{"formula": "rock-salt LiBr", "xc": "DFT-r2SCAN", "Poisson's ratio (Hill average)": 0.238, "longitudinal speed of sound in a polycrystal [km/s]": 3.699, "transverse speed of sound in a polycrystal [km/s]": 2.169, "elastic Debye temperature [K]": 262.4, "observed": "Poisson's ratio = 0.255 (NaCl structure, polycrystal, 298 K, Voigt-Reuss-Hill average of single-crystal constants, from single-crystal elastic constants), longitudinal speed of sound = 3.621 km/s (isotropic speed), transverse speed of sound = 2.07 km/s (at 298 K), Debye temperature = 248 K (from elastic constants)"}